First-principles data

With HSE06 with spin–orbit coupling, we obtain for ZnInGeAs3 (Cm) a undoped conductivity over relaxation time (best conducting, 300 K) of 0.0079 ×10¹⁸ per Ω m s, a undoped conductivity over relaxation time (best conducting, 600 K) of 0.26 ×10¹⁸ per Ω m s, a undoped conductivity over relaxation time (best conducting, 900 K) of 1.3 ×10¹⁸ per Ω m s, a undoped conductivity over relaxation time (second, 300 K) of 0.0047 ×10¹⁸ per Ω m s, a undoped conductivity over relaxation time (second, 600 K) of 0.15 ×10¹⁸ per Ω m s and a undoped conductivity over relaxation time (second, 900 K) of 0.64 ×10¹⁸ per Ω m s.
With r2SCAN meta-GGA, we obtain for orthorhombic MgZnO2 (Pmc2_1) (remark: without LO-TO splitting) a top optical phonon of 558 cm-1.
Calculations on tetragonal Ca2TeF2 (I4/mmm) (600 K) with r2SCAN meta-GGA yield a lattice thermal conductivity of 1.9 W/(m K), an isotopically pure lattice thermal conductivity of 1.9 W/(m K), a lattice thermal conductivity in 100 nm grains of 1.6 W/(m K), a lattice thermal diffusivity of 0.93 mm²/s, an isochoric heat capacity of 2.08 MJ/(m³ K) and a heat capacity weighted anharmonic linewidth percent of frequency of 6.1.
Calculations on Al2TeSe4 (I4/m) with r²SCAN+rVV10 yield an energy of formation of -0.72 eV/atom.
Calculations on n-type conduction in orthorhombic SrGa2Se2S2 (Cccm) with HSE06 with spin–orbit coupling yield a highest power factor over relaxation time (300 K) of 5.9 ×10¹⁰ W/(m K² s), a highest power factor over relaxation time (600 K) of 19 ×10¹⁰ W/(m K² s) and a highest power factor over relaxation time (900 K) of 31 ×10¹⁰ W/(m K² s).
Calculations on orthorhombic HfPtSi (Pnma) with r²SCAN with spin–orbit coupling (remark: The undoped crystal's own electrons and holes change the coefficient by 10 μV/K or more up to 10²⁰ per cm³ at 300 K, up to 10²¹ at 600 K and up to 10²¹ at 900 K, and the second set's often at heavier doping and lower temperature too. Those values, of which some even have their sign reversed, hang on the overlap, and on giving electrons and holes the same relaxation time. HSE06 gives these bands no gap) yield a undoped Seebeck coefficient with scattering by density of states (300 K) of -34 μV/K, a undoped Seebeck coefficient with scattering by density of states (600 K) of -46 μV/K and a undoped Seebeck coefficient with scattering by density of states (900 K) of -45 μV/K.
With r²SCAN+rVV10, we obtain for orthorhombic SrTeSe2 (Pmn2_1) (remark: without LO-TO splitting) a top optical phonon of 204 cm-1.
With r2SCAN meta-GGA, we obtain for α-tellurium dioxide a Frohlich mass (hole) of 2.5 m_e and a Frohlich mass (electron) of 1.1 m_e.
Calculations on orthorhombic YWN3 (Cmcm) with r2SCAN meta-GGA yield a volume of 13.6 Å³/atom.
With r²SCAN+rVV10, we obtain for monoclinic copper chromium selenophosphate (C2) (remark: At 298 K the displacement of Cu is too large for harmonic theory to hold) a rms displacement along one axis at 0 K (Cu) of 0.098 Å, a rms displacement along one axis at 0 K (Cr) of 0.044 Å, a rms displacement along one axis at 0 K (P) of 0.047 Å and a rms displacement along one axis at 0 K (Se) of 0.045 Å.
Calculations on p-type carriers in monoclinic CuZnGaSe3 (Cm) with r²SCAN with spin–orbit coupling (remark: The undoped crystal's own electrons and holes change the coefficient by 10 μV/K or more up to 10¹⁸ per cm³ at 600 K and up to 10¹⁹ at 900 K, and the second set's often at heavier doping and lower temperature too. Those values, of which some even have their sign reversed, hang on the gap, and on giving electrons and holes the same relaxation time. r2SCAN usually makes a gap too narrow. HSE06 gives these bands a gap of 1.17 eV) yield a Seebeck coefficient at 300 K (doping 1e+18 per cm³) of 552 μV/K, a Seebeck coefficient at 300 K (doping 1e+19 per cm³) of 354 μV/K, a Seebeck coefficient at 300 K (doping 1e+20 per cm³) of 166 μV/K and a Seebeck coefficient at 300 K (doping 1e+21 per cm³) of 31 μV/K.
Calculations on electrons in AuTeI (P21/c) with r²SCAN with spin–orbit coupling (remark: The undoped crystal's own electrons and holes change the coefficient by 10 μV/K or more up to 10¹⁹ per cm³ at 900 K, and the second set's often at heavier doping and lower temperature too. Those values hang on the gap, and on giving electrons and holes the same relaxation time. r2SCAN usually makes a gap too narrow. HSE06 gives these bands a gap of 1.15 eV) yield a Seebeck coefficient at 300 K (doping 1e+18 per cm³) of -613 μV/K, a Seebeck coefficient at 300 K (doping 1e+19 per cm³) of -416 μV/K, a Seebeck coefficient at 300 K (doping 1e+20 per cm³) of -230 μV/K and a Seebeck coefficient at 300 K (doping 1e+21 per cm³) of -71 μV/K.
With r2SCAN meta-GGA, we obtain for monoclinic Ti3O3N2 (Cm) (remark: signs depend on the cell's orientation) a piezoelectric stress coefficient (e11) of 0.29 C/m², a piezoelectric stress coefficient (e12) of 0.64 C/m², a piezoelectric stress coefficient (e13) of 0.22 C/m², a piezoelectric stress coefficient (e15) of 0.01 C/m², a piezoelectric stress coefficient (e24) of 0.14 C/m² and a piezoelectric stress coefficient (e26) of 0.23 C/m².
With r²SCAN with spin–orbit coupling, we obtain for n-type conduction in orthorhombic ScPt2Si (Cmcm) (remark: The undoped crystal's own electrons and holes change the coefficient by 10 μV/K or more up to 10²¹ per cm³ at 300 K, up to 10²¹ at 600 K and up to 10²¹ at 900 K, and the second set's often at heavier doping and lower temperature too. Those values, of which some even have their sign reversed, hang on the overlap, and on giving electrons and holes the same relaxation time) a Seebeck coefficient at 300 K (doping 1e+18 per cm³) of 4 μV/K, a Seebeck coefficient at 300 K (doping 1e+19 per cm³) of 4 μV/K, a Seebeck coefficient at 300 K (doping 1e+20 per cm³) of 4 μV/K and a Seebeck coefficient at 300 K (doping 1e+21 per cm³) of 3 μV/K.
With r²SCAN with spin–orbit coupling, we obtain for n-type conduction in orthorhombic Rb2SnAs2 (Ibam) a Seebeck coefficient at 600 K (doping 1e+18 per cm³) of -678 μV/K, a Seebeck coefficient at 600 K (doping 1e+19 per cm³) of -483 μV/K, a Seebeck coefficient at 600 K (doping 1e+20 per cm³) of -305 μV/K and a Seebeck coefficient at 600 K (doping 1e+21 per cm³) of -145 μV/K.
Calculations on monoclinic NaVSi2O6 (C2/c) with r²SCAN+U yield a calculated band gap of 1.77 eV.
With HSE06 hybrid DFT, we obtain for tetragonal EuBi2O4I (P4/mmm) an electronic permittivity of 5.77, a refractive index of 2.40, a birefringence of 0.185, a reflectance below the gap of 0.170 and an electronic polarisability of 22.1 Å³ per formula unit.
Calculations on MgMo2O7 (P21/c) with r2SCAN meta-GGA yield an electronic permittivity of 3.01, an ionic permittivity of 2.85, a refractive index of 1.74, a birefringence of 0.114, a reflectance below the gap of 0.072 and an electronic polarisability of 15.2 Å³ per formula unit.
With r²SCAN with spin–orbit coupling, we obtain for p-type carriers in orthorhombic uranyl hydroxide (Cmce) a Seebeck coefficient at 900 K (doping 1e+18 per cm³) of 790 μV/K, a Seebeck coefficient at 900 K (doping 1e+19 per cm³) of 591 μV/K, a Seebeck coefficient at 900 K (doping 1e+20 per cm³) of 395 μV/K and a Seebeck coefficient at 900 K (doping 1e+21 per cm³) of 211 μV/K.
Calculations on orthorhombic TlSrVO4 (P2_12_12_1) with r2SCAN meta-GGA yield a largest longitudinal e of 0.10 C/m², a largest longitudinal d of 1.8 pC/N, a largest shear d of 6.2 pC/N, a size of hydrostatic d of 0.0 pC/N, a largest longitudinal g of 12.4 mV m/N and a largest thickness coupling k2 of 0.1 %.
With r2SCAN meta-GGA, we obtain for monoclinic bismuth dioxide (C2/c) a highest phonon frequency of 672 cm-1, a mean phonon frequency of 300 cm-1, a Debye temperature of the mean phonon frequency of 576 K, a widest phonon gap of 12 cm-1, a zero point energy of 55.8 meV/atom and an isochoric specific heat at 298 K of 0.253 J/(g K).
Calculations on 2H-molybdenum diselenide (P6_3/mmc) with r²SCAN+rVV10 yield a highest phonon frequency of 356 cm-1, a mean phonon frequency of 204 cm-1, a Debye temperature of the mean phonon frequency of 391 K, a widest phonon gap of 28 cm-1, a zero point energy of 37.9 meV/atom and an isochoric specific heat at 298 K of 0.269 J/(g K).
With HSE06 with spin–orbit coupling, we obtain for holes in BiCu2AlSe4 (I-42m) a highest power factor over relaxation time (300 K) of 15 ×10¹⁰ W/(m K² s), a highest power factor over relaxation time (600 K) of 36 ×10¹⁰ W/(m K² s) and a highest power factor over relaxation time (900 K) of 55 ×10¹⁰ W/(m K² s).
With r2SCAN meta-GGA, we obtain for monoclinic Li2In2SiS6 (Cc) a volume of 22.3 Å³/atom. In the lab, it shows a volume of 21.87 Å³/atom (296 K, diffraction).